Computed values

MgTiO3 [P-1] | HSE06 | atomic volume 14.2 Å³ per atom [experimental value: MgTiO3 (R-3): volume 10.25 Å³/atom (diffraction)]